Simulation summary

r2SCAN meta-GGA predicts that AgAuCu3In (space group P3m1) has an energy of formation of 0.00 eV per atom.
TASK gives Hg3ZnS3Te (space group Pm) a hole mass (harmonic mean over directions) of 0.192 m_e and a median energy of the optical transitions of 4.524 eV.
r2SCAN meta-GGA predicts that InSc3N4 (space group R3m) (ε_biax = +2.4% in the (0001) plane) has a lattice constant a of 3.565 Å, a lattice constant c of 33.24 Å, a density of 4.163 g/cm³, a mean distance to the nearest neighbour of 2.115 Å, a shortest distance from N to its first shell of neighbours of 2.091 Å and a longest distance from N to its first shell of neighbours of 2.185 Å.
r2SCAN meta-GGA gives TaNbAs2 (space group Imm2) (+1.2% biaxial strain in the (001) plane) (remark: without LO-TO splitting) a top optical phonon of 259 cm⁻¹.
r2SCAN meta-GGA predicts that Hf2Co2Ag (space group P4/mbm) has a density of states within about 0.2 eV of the Fermi level of 0.749 states/eV per atom, a shear modulus (Hill average) of 63.62 GPa, a Young's modulus (Hill average) of 168.0 GPa, an elastic constant C11 of 220.7 GPa, an elastic constant C12 of 122.0 GPa and an elastic constant C13 of 121.6 GPa.
HSE06+D3 predicts that C14H14Cl2N2OHg (space group P-1) has a volume of 11.1 Å³ per atom. In the lab, it shows a volume of 11.55 Å³/atom (293 K, diffraction).
r2SCAN meta-GGA predicts that Ag2HfSe3 (space group C2/m) (3 GPa) has a lattice constant a of 19.76 Å, a lattice constant b of 3.865 Å, a lattice constant c of 7.006 Å, a density of 7.844 g/cm³, a mean distance to the nearest neighbour of 2.573 Å and a shortest distance from Hf to its first shell of neighbours of 2.530 Å.
r²SCAN+rVV10 gives Ni2Cu2In5Bi (space group P3m1) (in the unit cell of Ni2Ag2In5Bi) a density of states within about 0.2 eV of the Fermi level of 0.454 states/eV per atom.
RPA@r²SCAN predicts that AsOF (space group P2_1) (starting from the P1 structure) (remark: doubtful: it includes the strain energy of another functional's geometry) has an energy relative to the P21 structure of 0.21 meV/atom.
r2SCAN meta-GGA gives Cs2RuCl5Br (space group I4mm) (+1.5% axial strain in the [100] direction) a density of states within about 0.2 eV of the Fermi level of 0.553 states/eV per atom, a spin polarisation near the Fermi level of -100 %, a largest spin moment on one atom of 1.508 μB, an energy relative to the unstrained cell of 0.249 meV/atom and a uniaxial stress, positive in tension of 0.264 GPa.
HSE06 hybrid DFT predicts that Cd5MgSe4Te2 (space group P3m1) (+1.6% axial strain in the [11-20] direction) has a calculated band gap of 1.03 eV.
rVV10 predicts that C18H12AuS12 (space group P-1) has a calculated band gap of 0.00 eV.